Computed values

Within PET-MAD-S 1.6 (machine-learned potential), trigonal BaPbSO6 (#149) is found to have an elastic modulus C44 of 36.49 GPa, a polycrystalline Poisson's ratio ν (Hill average) of 0.330, a polycrystalline P-wave velocity of 5.029 km/s, a v_t (polycrystal) of 2.534 km/s and a θ_D^el of 346.0 K. CuNiSb2 (P-3m1) was studied in PBEsol, where its in-plane ρ_0 × λ (⊥ c) equals 9.936 10⁻¹⁶ Ω m² and its ρ_0 × λ (∥ c) equals 14.40 10⁻¹⁶ Ω m². Within r²SCAN+rVV10, hexagonal Pd2Ge (#189) (remark: doubtful: it includes the strain energy of another functional's geometry) is found to have a heat of formation of -0.54 eV atom⁻¹. MgRh5 (R32) (+2.4% biaxial strain in the (0001) plane, other dimensions held) was studied in HSE06, where its calculated E_gap equals 0.00 eV. Within mBEEF, MgCdZn2S4 (P-42m) (+2% biaxial strain in the (001) plane) is found to have a strain energy per atom of 7.372 meV per atom and an average in-plane stress (σ_xx + σ_yy)/2 (tensile > 0) of 1.879 GPa. MoV2S4Se2 (P-3m1) was studied in r²SCAN+rVV10, where its magnetic moment per atom equals 0.23 μ_B/atom. Within MACE-MPA-0 (machine-learned potential), PtPdCu6 (P4/mmm) is found to have a min. optical phonon freq. at Γ (imag. as negative) of 93.95 cm^-1. orthorhombic CaZnGa2 (#63) was studied in PBEsol (remark: without LO-TO splitting), where its ω_max(Γ) equals 219 cm^-1. hexagonal ZrNi2Zn3 (#191) was studied in SOGGA, where its V/N equals 13.7 A^3/atom. Within LMBJ, tetragonal Ga3PAs2 (#119) is found to have a calculated lowest direct bandgap of 1.923 eV. Within r²SCAN+SOC, triclinic SnPb2O4 (#1) (+4.5% (001) biaxial strain) is found to have a calculated E_gap of 1.96 eV. triclinic CuAg3Ge2Se2Te4 (#1) was studied in r²SCAN, where its frequency of the highest optical mode at Γ in the computed cell equals 241.2 cm^-1 and its ΔE_mix vs. Cmc21 Ag2GeSeTe2 and Cmc21 Cu2GeSeTe2 equals 3.800 meV per atom. Within r²SCAN, D022 VAl3 (I4/mmm) (+6.75% shear strain between [100] and [001]) is found to have an electronic density of states near the Fermi level (within about 0.2 eV) of 0.216 states/eV per atom, a mean Fermi speed of 2.045 10⁵ m/s, a strain energy per atom of 23.89 meV per atom and a shear stress σ_s of 7.872 GPa. HfZrTiS6 (P312) (on the lattice of HfZrTiSe6) was studied in optB88-vdW (remark: without LO-TO splitting), where its ω_max(Γ) equals 307 cm^-1. rhombohedral bismuth(III) sulfide (#167) was studied in LDA, where its V/N equals 26.7 A^3/atom. As measured, Bi2S3 (Pnma) has a volume of 24.91 Å³/atom (diffraction). Within r²SCAN, rhombohedral Pb2CdSnSe4 (#166) is found to have a hole conductivity effective mass (directional harmonic mean) of 0.261 m_e. Within r²SCAN+rVV10, WOF3 (Cmcm) (+0.8% biaxial strain in the (100) plane) is found to have a min. optical phonon freq. at Γ (imag. as negative) of 95.32 cm^-1. rhombohedral CsAcTeSe (#160) was studied in r²SCAN+D4, where its min. optical phonon freq. at Γ (imag. as negative) equals 47.43 cm^-1, its average ε_∞ equals 4.808, its n_avg (long-wavelength limit, mean over directions) equals 2.193 and its refractive index difference n_e − n_o equals -0.177. Within LDA, Cu2PbTe3 (Imm2) is found to have a heat of formation of -0.05 eV atom⁻¹. Within HSE06, rhombohedral Sr7CaAs4 (#160) (lattice fixed to that of Sr7CaP4) is found to have a calculated E_gap of 0.00 eV. trigonal CaInVF6 (#149) was studied in BLYP, where its calculated E_gap equals 0.00 eV. Within PBEsol, tetragonal In7PSb6 (#119) (remark: without LO-TO splitting) is found to have an ω_max(Γ) of 265 cm^-1. monoclinic K3NaCu2As2 (#6) was studied in PBEsol (remark: doubtful), where its average ε_∞ equals 7.697 and its n_avg (long-wavelength limit, mean over directions) equals 2.774. Within PET-MAD-S 1.6 (machine-learned potential), Na2HfBr6 (C2/m) is found to have a min. optical phonon freq. at Γ (imag. as negative) of 34.13 cm^-1. CsRbHfCl6 (F-43m) was studied in SG4, where its V/N equals 31.0 A^3/atom. Within HSE06, rhombohedral Y2IrNi3 (#166) is found to have a min. optical phonon freq. at Γ (imag. as negative) of 101.1 cm^-1. Ge3Si5 (R3m) was studied in HSE12s+SOC, where its calculated lowest direct bandgap equals 1.417 eV. tetragonal AgInGeSe4 (#82) (+1.5% uniaxial deformation along [001]) was studied in PBEsol (remark: without LO-TO splitting), where its ω_max(Γ) equals 270 cm^-1. ZnCd2Se3 (Cc) was studied in r²SCAN, where its ρ_calc equals 5.479 g cm⁻³, its average nearest-neighbor distance equals 2.522 angstrom, its lattice parameter a equals 7.306 angstrom, its unit-cell parameter b equals 12.71 angstrom, its lattice constant c equals 7.283 angstrom and its β (conventional cell) equals 109.1 °. Within PBEsol, KNaAg2C4N4 (P2/m) (at 4 GPa) is found to have a maximum first-shell bond length around silver of 2.007 angstrom and a volume change of -22.98 %. monoclinic InAlB2N4 (#6) (-2.25% uniaxial deformation along [001]) was studied in r²SCAN, where its maximum first-shell bond length around aluminum equals 1.949 angstrom and its mean ε_trans equals 0.566 %. tetragonal La2YInN (#123) was studied in PBEsol, where its ρ_calc equals 6.684 g cm⁻³, its average nearest-neighbor distance equals 2.671 angstrom, its lattice parameter a equals 5.061 angstrom, its lattice constant c equals 4.806 angstrom, its average nearest-neighbor distance around La (CN = 2) equals 2.531 angstrom and its average nearest-neighbor distance around Y (CN = 2) equals 2.403 angstrom.